Task: estimate the r2SCAN result for Ta5RhPt4 [P4/mmm, No. 123].
Answer: lattice constant a 2.812 Å and lattice constant c 20.28 Å

Task: estimate the HSE06 result for Ga substituting for Sn in Pb2Sn2Se3Te [Pmmm, No. 47] (sublattice concentration 1/8) (remark: doubtful: it includes the strain energy of another functional's geometry).
Answer: substitution energy 0.43 eV

Q: What does HISS give for a 2D form of ZnPS3 [P-1, No. 2] (1-layer)?
A: The mean electron effective mass is 0.57 m_e.

Task: estimate the PBEsol result for an AlP(001) slab [P42/mnm, No. 136] (film thickness 15.6 Å).
Answer: ionization energy 5.55 eV

Q: What does rMS-RPBEl give for S substituting for N in ordered Ta0.5Nb0.5N [P-3m1, No. 164] (with 5.56% sulfur)?
A: The density of states within about 0.4 eV of the Fermi level is 0.295 states/eV per atom.

Q: What does LDA give for Pb substituting for Ga in In2GaP2Sb [Imm2] (1 in 5) (remark: doubtful: it includes the strain energy of another functional's geometry)?
A: The substitution energy is 1.67 eV.

Q: What does GAM give for a 2D form of AlBiSe [P21/m, No. 11] (1-layer)?
A: The theoretical smallest direct gap is 1.142 eV.

Task: estimate the HSE06 result for a SnZrS3(010) slab [Pnma, No. 62] (film thickness 5.5 Å).
Answer: theoretical band gap 2.38 eV
When bulk SnZrS3 (Pnma) is measured, the band gap is 1.16 eV (powder, optical measurement).

Task: estimate the r2SCAN result for a VS(11-20) slab [P-6m2, No. 187] (film thickness 7.8 Å) (remark: doubtful).
Answer: surface energy 0.94 J/m2

Task: estimate the HSE06 result for a CuGaSTe(010) slab [Cc, No. 9] (film thickness 12.0 Å).
Answer: ionization energy 5.74 eV

Q: What does HSE06 give for Sr2CaTaO6 [P21/c, No. 14]?
A: The density of states within about 0.4 eV of the Fermi level is 0.608 states/eV per atom.

Task: estimate the r2SCAN result for the (100) surface of BaGa3Al [I4mm] (9.1 Å film).
Answer: density of states within about 0.2 eV of the Fermi level 0.518 states/eV per atom

Q: What does SevenNet-l3i5 (machine-learned potential) give for a neutral native Al interstitial in In4AlP4Sb [Imm2, No. 44] (30 atoms per supercell, pure elements as reference)?
A: The formation energy is 1.89 eV.

Q: What does r2SCAN give for a neutral In-on-Ag antisite (site 1 of 2) in Ag2In [Pnma] (24-atom cell, Ag-rich)?
A: The formation energy is 0.57 eV.

Q: What does HSE06 give for a HfVO4(010) slab [P2/c, No. 13] (film thickness 10.2 Å)?
A: The electron affinity is 4.91 eV.

Q: What does HISS give for YCu3Ga2 [P63/mmc, No. 194]?
A: The theoretical band gap is 0.00 eV.

Task: estimate the r²SCAN+D3(BJ)-ATM result for HfNbTi2C4 [Cm, No. 8].
Answer: volume 11.0 Å³/atom

Task: estimate the EAM (force field) result for a WPd4(10-11) slab [R-3m, No. 166] (film thickness 7.1 Å).
Answer: surface energy 1.81 J/m2

Task: estimate the MS-B86bl result for a Zr3CoNi2Al3(10-10) slab [P-62m, No. 189] (film thickness 5.9 Å).
Answer: density of states within about 0.2 eV of the Fermi level 0.895 states/eV per atom

Task: estimate the r2SCAN result for the (311) surface of VIr3 [Pm-3m] (4.6 Å film).
Answer: density of states within about 0.2 eV of the Fermi level 1.011 states/eV per atom

Q: What does HSE06 give for a LiLaGe2(001) slab [Pnma, No. 62] (film thickness 5.4 Å) (remark: doubtful: this k-mesh is coarse for a metal)?
A: The ionization energy is 3.31 eV.

Task: estimate the r2SCAN result for a sheet of HfSTe [P3m1] (2 layers).
Answer: theoretical smallest direct gap 0.811 eV

Q: What does HSE06 give for the (001) surface of Mg2C3 [Pnnm] (5.6 Å film)?
A: The theoretical band gap is 1.43 eV.

Task: estimate the r2SCAN result for a Ba2PdPH(010) slab [P21/m, No. 11] (film thickness 4.4 Å).
Answer: electron affinity 1.13 eV

Q: What does r2SCAN give for the (010) surface of Ti2Cu3Al [Cmmm] (19.0 Å film)?
A: The surface energy is 2.02 J/m2.

Task: estimate the r²SCAN+rVV10 result for FeNb2O6 [C2/m].
Answer: volume 12.2 Å³/atom
Experimentally, FeNb2O6 (Pbcn) has a volume of 11.43 Å³/atom (diffraction).

Task: estimate the HSE06 result for Ba substituting for Sr in SrYIr4 [F-43m, No. 216] (sublattice concentration 1/4).
Answer: substitution energy 0.90 eV

Task: estimate the rVV10 result for Lu substituting for Y in YSnSe2O [Cmme] (1 in 6).
Answer: lattice constant a 5.517 Å, lattice constant b 5.558 Å, lattice constant c 15.16 Å, mean distance from the doped site to its 4 nearest neighbours 2.226 Å and change in volume per atom -0.397 %

Q: What does OFR2 give for the (100) surface of Hf2In4Ga [P4/mbm] (15.0 Å film)?
A: The density of states within about 0.2 eV of the Fermi level is 0.683 states/eV per atom.

Task: estimate the vdW-DF2 result for a CrRu2(010) slab [Pnma, No. 62] (film thickness 4.0 Å).
Answer: net magnetic moment 0.44 μB/atom

Q: What does r²SCAN+D3(BJ) give for the (100) surface of NaLaTiO4 [P4/nmm] (5.6 Å film)?
A: The surface energy is 1.25 J/m2.

Q: What does PBEsol give for a neutral Al-on-Sb antisite (site 2 of 2) in Ga5AlN3Sb3 [Cm] (36-atom cell, from the pure elements)?
A: The formation energy is 1.44 eV.